Computed values

When Ag3Cu4Pt (space group #25) ((100) plane strained biaxially by +1.5%) is calculated with PBEsol, the computed bandgap is 0.00 eV.
When LaLuO3 (lanthanum lutetium oxide) (space group #74) is calculated with WC, the conduction-band effective mass is 0.76 m0.
We ran HSE06 on CGe5Si4SnTa (space group #146) and found that its computed bandgap is 0.00 eV.
We ran HSE06 on BaGa2InZn (space group #44) and found that its enthalpy of formation is -0.42 eV atom⁻¹.
We ran PBEsol+D3(BJ) on AsB2In8PSb8 (space group #21) and found that its computed bandgap is 0.00 eV.
We ran rev-vdW-DF2 on Al5Co2Ta (space group #139) (at 6 gigapascals) and found that its DOS near EF (about ±0.2 eV) is 0.185 states/eV per atom.
We ran r2SCAN on Ge2Te5 (space group #12) (+3.6% shear deformation between [100] and [010]) and found that its computed direct band gap is 0.170 eV.
When Sr2TeI2 (space group P-3m1) is calculated with rev-vdW-DF2, the average volume per atom is 41.8 A^3/atom.
We ran r2SCAN on MnBBiO (space group Pmc21) and found that its computed bandgap is 0.00 eV.
We ran HSE06 on pyrite-type N2Si (uniaxial [001] strain of -2.4%) (remark: doubtful) and found that its mh* (harmonic average over directions) is 0.685 m0.
When beta-CCuNS (space group #160) (uniaxial [11-20] strain of +1.6%) is calculated with DSH, the computed direct band gap is 4.802 eV. When CCuNS (rhombohedral beta-CCuNS, R3m) is measured, the smallest direct gap is 3.84 eV (film, UV-vis absorption).
We ran BLYP on FMg6NSi2 (space group #225) ((111) plane strained biaxially by +1.6%, remaining dimensions unchanged) and found that its E_strain is 3.803 meV/atom and its mean in-plane normal stress in the tension-positive convention is 2.177 GPa.
We ran r2SCAN-L on Mg5Be2Se3Te4 (space group R3m) and found that its computed direct band gap is 2.157 eV.
We ran PET-OMat-S (machine-learned potential) on CoRhTiTl (space group #119) and found that its incompressibility is 152 GPa.
We ran RPA@PBEsol on MnRu2Sb (space group #225) (remark: doubtful: it includes the strain energy of another functional's geometry) and found that its enthalpy of formation is -0.23 eV atom⁻¹.
When Sr3SiO (space group Pnma) (-2.4% biaxial strain in the (001) plane) is calculated with r2SCAN, the mh* (harmonic average over directions) is 0.168 m0, the E_strain is 9.836 meV/atom and the mean in-plane normal stress in the tension-positive convention is -2.570 GPa.
When γ-selenium dioxide ((001) plane strained biaxially by -3%) is calculated with r2SCAN+D3(BJ), the distance from O to its farthest first-shell neighbor is 1.799 Å and the εzz (z normal to the (001) plane) is 3.433 %.
We ran MACE-MPA-0 (machine-learned potential) on AgCu3In3 (space group I4mm) and found that its enthalpy of formation is 0.06 eV atom⁻¹.
We ran HSE06 on RbLi3S2 (space group C2/m) and found that its computed direct band gap is 4.217 eV.
We ran PBEsol on NiCo2S4 (space group Fd-3m) (-2% biaxial strain in the (001) plane) and found that its DOS near EF (about ±0.4 eV) is 0.505 states/eV per atom, its E_strain is 9.334 meV/atom and its mean in-plane normal stress in the tension-positive convention is -5.356 GPa.
We ran PBEsol on CoIn2 (space group Fm-3m) and found that its average volume per atom is 19.0 A^3/atom. Experiment gives CoIn2 (Fddd) a volume of 18.46 Å³/atom (diffraction).
We ran GW (G₀W₀@HSE06) on ILi6O5P (space group #216) ((001) plane strained biaxially by +1%) and found that its computed bandgap is 8.29 eV.
We ran r2SCAN on AgAuS4 (space group #13) ((001) plane strained biaxially by +3%) and found that its E_strain is 7.276 meV/atom and its mean in-plane normal stress in the tension-positive convention is 1.836 GPa.
When Ni6PdCo (space group P4/mmm) is calculated with PBEsol (remark: doubtful), the DOS near EF (about ±0.2 eV) is 1.344 states/eV per atom.